Simulation summary

DFT (PBEsol) gives FeB in Pnma a ρ of 7.156 g/cm³, a mean NN distance of 1.955 Å, a cell length a of 5.318 Å, a unit-cell parameter b of 2.939 Å, a unit-cell parameter c of 3.958 Å and a mean bond length between the Fe site and its 7 nearest neighbours of 2.120 Å. In the lab, FeB (Pnma) shows a density of 6.706 g/cm³ (X-ray) and a = 5.51, b = 2.95, c = 4.06 Å (powder, room-temperature XRD, on the paper's own axes). r2SCAN meta-GGA predicts that BaSrTi2O6 in Amm2 has a ρ of 5.554 g/cm³, a mean NN distance of 2.079 Å, a cell length a of 7.891 Å, a unit-cell parameter b of 5.613 Å, a unit-cell parameter c of 5.625 Å and a mean bond length between the Sr site and its 5 nearest neighbours of 2.711 Å. r2SCAN meta-GGA predicts that Mg$_{2}$TlCd in F$\bar{4}$3m has a ρ of 6.462 g/cm³, a mean NN distance of 3.124 Å, a cell length a of 7.215 Å and a mean bond length between the Cd site and its 8 nearest neighbours of 3.124 Å. DFT (PBE) predicts that wolframite-type FeWO$_{4}$ (ferromagnetic (001) sheets with alternating magnetization) has a ρ of 7.480 g/cm³ and a mean NN distance of 1.904 Å. Experiment gives FeWO4 (ferberite (wolframite type), P2/c) a density of 7.52 g/cm³ (298 K, X-ray density, X-ray diffraction).